Calculated properties

When TlBiS2 (R-3m) is measured, the volume is 26.59 Å³/atom (295 K, diffraction). Calculations on TlBiS2 [P63/mmc] with r²SCAN+rVV10 yield a mean atomic volume of 26.7 Å³ per atom.

Calculations on LaPtSb [P6_3mc] with r2SCAN yield a mean atomic volume of 25.5 Å³ per atom.

With r2SCAN, we obtain for Li15Cu8Sn6 [P-3] a mean atomic volume of 15.9 Å³ per atom.

Calculations on BiTa3H2S6 [C2/m] (spin polarization neglected) with optB86b-vdW yield a mean atomic volume of 18.0 Å³ per atom.

Calculations on CsTi2Cu2As4 [C222] with r2SCAN yield a mean atomic volume of 28.8 Å³ per atom.

Calculations on CdAlSiAs3 [C222_1] with r²SCAN+rVV10 yield a mean atomic volume of 23.3 Å³ per atom.

With r2SCAN, we obtain for CuMg3O4 [Cmmm] a mean atomic volume of 9.4 Å³ per atom.

Calculations on PdInSn [Pnma] with r2SCAN yield a mean atomic volume of 22.1 Å³ per atom.

Calculations on LiNi2Al5 [I4/mmm] with r2SCAN yield a mean atomic volume of 13.9 Å³ per atom.

With r²SCAN+rVV10, we obtain for GeOSe [Cmc21] a mean atomic volume of 20.9 Å³ per atom.

When La2Ni3 (Cmce) is measured, the volume is 19.68 Å³/atom (diffraction). Calculations on La2Ni3 [Cmce] with r2SCAN yield a mean atomic volume of 18.9 Å³ per atom.

Calculations on Pa2CuSi3 [P-6m2] with r2SCAN yield a mean atomic volume of 18.4 Å³ per atom.

With PBE, we obtain for MgPd2Sn [Fm-3m] a mean atomic volume of 17.2 Å³ per atom.

Calculations on KCaBi [P4/nmm] with r2SCAN yield a mean atomic volume of 40.9 Å³ per atom.

With r2SCAN, we obtain for NaPdAg [Imma] a mean atomic volume of 19.3 Å³ per atom.

Experiment gives LaPt3 (Pm-3m) a volume of 16.91 Å³/atom (diffraction). With r2SCAN, we obtain for LaPt3 [Pm-3m] a mean atomic volume of 18.7 Å³ per atom.

In the lab, RbCd4As3 (R-3m) shows a volume of 26.70 Å³/atom (200 K, diffraction). With r2SCAN, we obtain for RbCd4As3 [P4/mmm] a mean atomic volume of 27.2 Å³ per atom.

Calculations on Ca3CrN4 [P-42_1c] with r2SCAN yield a mean atomic volume of 13.6 Å³ per atom.

Calculations on MgOs2Si [Fm-3m] with PBEsol yield a mean atomic volume of 13.3 Å³ per atom.

In the lab, TlCrS2 (R3m) shows a volume of 19.80 Å³/atom (diffraction). Calculations on TlCrS2 [R3m] with HSE06+D3 yield a mean atomic volume of 20.1 Å³ per atom.

As measured, PdSe2 (Pbca) has a volume of 21.20 Å³/atom (diffraction). With r²SCAN+rVV10, we obtain for 1T-PdSe2 [P-3m1] a mean atomic volume of 19.9 Å³ per atom.

Experiment gives NaSCN (Pnma) a volume of 19.36 Å³/atom (diffraction). With r2SCAN, we obtain for NaSCN [Pmn2_1] a mean atomic volume of 18.4 Å³ per atom.

With vdW-DF3-opt2, we obtain for Li4CuH3 [R-3m] a mean atomic volume of 8.9 Å³ per atom.

With r2SCAN, we obtain for La2AgSBr5 [Cm] a mean atomic volume of 30.6 Å³ per atom.

Calculations on LiB2CN [Pbcm] with r²SCAN+rVV10 yield a mean atomic volume of 8.5 Å³ per atom.

With r2SCAN, we obtain for U4NiGa12 [Im-3m] a mean atomic volume of 18.5 Å³ per atom.

With r²SCAN+rVV10, we obtain for Ir2AlSi2 [P-3m1] a mean atomic volume of 14.6 Å³ per atom.

Calculations on Cs2MgMnBr6 [Fm-3m] with r²SCAN+rVV10 yield a mean atomic volume of 30.6 Å³ per atom.

With r2SCAN, we obtain for SrMg2P2 [P-3m1] a mean atomic volume of 23.2 Å³ per atom.

Calculations on Cs2PtCl4F [P4/mmm] with r²SCAN+rVV10 yield a mean atomic volume of 30.4 Å³ per atom.

Calculations on GaCl [Fm-3m] with vdW-DF3-opt2 yield a mean atomic volume of 27.1 Å³ per atom.

With PBEsol, we obtain for SrZnGeS4 [I-4] a mean atomic volume of 23.1 Å³ per atom.